{"compound": "B2 ZnAu", "space_group": "Pm-3m, No. 221", "method": "PBE+D3(BJ)", "bulk modulus B_0 [GPa]": 139, "lab value": "bulk modulus 138.4 GPa (single crystal, from measured elastic constants)"}